With PBE+D3(BJ), we obtain for Al₂SeS (R3m) (external pressure of 4.5 GPa) a lattice constant a of 3.555 Å, a lattice constant c of 45.37 Å, a density of 3.310 g/cm³, a mean distance to the nearest neighbour of 2.347 Å, a shortest distance from Se to its first shell of neighbours of 2.392 Å and a longest distance from Se to its first shell of neighbours of 2.393 Å.
With DFT (PBE), we obtain for Ni₁₀Mo₂Ho (Immm) a lattice constant a of 4.658 Å, a lattice constant b of 8.348 Å and a lattice constant c of 8.456 Å.
With DFT (PBEsol), we obtain for Au₃Co₃Ru₂ (P4mm) a lattice constant a of 3.864 Å, a lattice constant c of 7.392 Å, a density of 14.59 g/cm³, a mean distance to the nearest neighbour of 2.556 Å, a shortest distance from Co to its first shell of neighbours of 2.457 Å and a longest distance from Co to its first shell of neighbours of 2.776 Å.
Calculations on MgZnO2 (P3m1) (-1.5% uniaxial strain along [11-20]) with DFT (PBE) yield a lattice constant a of 3.299 Å, a lattice constant c of 15.73 Å, a density of 4.132 g/cm³, a mean distance to the nearest neighbour of 1.992 Å, a shortest distance from Mg to its first shell of neighbours of 1.977 Å and a longest distance from Mg to its first shell of neighbours of 2.001 Å.
With DFT (PBEsol), we obtain for GaInTe₂ (I222) a lattice constant a of 6.829 Å, a lattice constant b of 8.106 Å, a lattice constant c of 8.150 Å, a density of 6.474 g/cm³ and a mean distance to the nearest neighbour of 2.861 Å.
Calculations on GaIn₅Sb₆ (C2/m) (external pressure of 2 GPa) with r2SCAN meta-GGA yield a lattice constant a of 13.18 Å, a lattice constant b of 6.002 Å, a lattice constant c of 8.533 Å, a density of 7.148 g/cm³, a mean distance to the nearest neighbour of 2.931 Å and a shortest distance from Sb to its first shell of neighbours of 2.851 Å.
With DFT (PBEsol), we obtain for Ge₂SnSiO₈ (Immm) (-1.6% (010) biaxial strain) a lattice constant a of 5.756 Å, a lattice constant b of 6.297 Å, a lattice constant c of 6.285 Å, a density of 6.123 g/cm³, a mean distance to the nearest neighbour of 1.833 Å and a shortest distance from Sn to its first shell of neighbours of 1.970 Å.
Calculations on Cd₄SSe₂Te (P3m1) (P3m1 ordering, 40% unlike pairs) with DFT (PBEsol) yield a lattice constant a of 4.332 Å, a lattice constant c of 14.16 Å, a density of 5.537 g/cm³ and a mean distance to the nearest neighbour of 2.619 Å.
With PBE+U, we obtain for CsMnInF6 (Imma) a lattice constant a of 7.740 Å, a lattice constant b of 7.988 Å and a lattice constant c of 11.19 Å.
With DFT (PBEsol), we obtain for pseudobrookite-type magnesium dititanate a lattice constant a of 3.721 Å, a lattice constant b of 9.707 Å, a lattice constant c of 9.991 Å, a density of 3.682 g/cm³, a mean distance to the nearest neighbour of 1.884 Å and a shortest distance from O to its first shell of neighbours of 1.801 Å. Experimentally, it has a = 3.739, b = 9.719, c = 10.016 Å (powder XRD, on the paper's own axes) and a density of 3.58 g/cm³.
Calculations on GaAl₃P₄ (Cm) (uniaxially strained by +1.2% along [010]) with DFT (PBEsol) yield a lattice constant a of 14.29 Å, a lattice constant b of 3.903 Å, a lattice constant c of 6.645 Å, a density of 2.780 g/cm³, a mean distance to the nearest neighbour of 2.364 Å and a shortest distance from Al to its first shell of neighbours of 2.362 Å.
With DFT (PBE), we obtain for NbVO₄ (Pmma) (uniaxially strained by +1.5% along [010]) a lattice constant a of 6.185 Å, a lattice constant b of 4.031 Å, a lattice constant c of 8.660 Å, a density of 3.197 g/cm³, a mean distance to the nearest neighbour of 1.880 Å and a shortest distance from V to its first shell of neighbours of 1.785 Å.
With DFT (PBE), we obtain for V₂ScK₂CsO₈ (P-3m1) (uniaxially strained by -2% along [11-20]) a lattice constant a of 5.864 Å, a lattice constant c of 7.896 Å, a density of 3.478 g/cm³, a mean distance to the nearest neighbour of 1.999 Å, a shortest distance from Cs to its first shell of neighbours of 3.205 Å and a longest distance from Cs to its first shell of neighbours of 3.453 Å.
Calculations on orthorhombic germanium monosulfide (Pnma) (uniaxially strained by +2% along [010]) with rev-vdW-DF2 yield a lattice constant a of 10.56 Å, a lattice constant b of 3.761 Å, a lattice constant c of 4.191 Å, a density of 4.176 g/cm³, a mean distance to the nearest neighbour of 2.450 Å and a shortest distance from Ge to its first shell of neighbours of 2.450 Å. Measurements on GeS (Pnma) find a = 10.44, b = 3.65, c = 4.3 Å (diffraction, on the paper's own axes). Measurements on unstrained GeS (orthorhombic, Pnma) find a density of 4.24 g/cm³ (single crystal, calculated from X-ray cell).
With DFT (PBE), we obtain for NiBaOSe (Cmcm) a lattice constant a of 4.104 Å, a lattice constant b of 12.83 Å, a lattice constant c of 6.235 Å, a density of 5.888 g/cm³, a mean distance to the nearest neighbour of 2.284 Å and a shortest distance from Se to its first shell of neighbours of 2.351 Å.
With DFT (PBE), we obtain for Co2Ni2GeSi3 (Pm) (+1.5% biaxial strain in the (001) plane) a lattice constant a of 5.335 Å, a lattice constant b of 3.261 Å, a lattice constant c of 5.766 Å, a density of 6.492 g/cm³, a mean distance to the nearest neighbour of 2.298 Å and a shortest distance from Ni to its first shell of neighbours of 2.268 Å.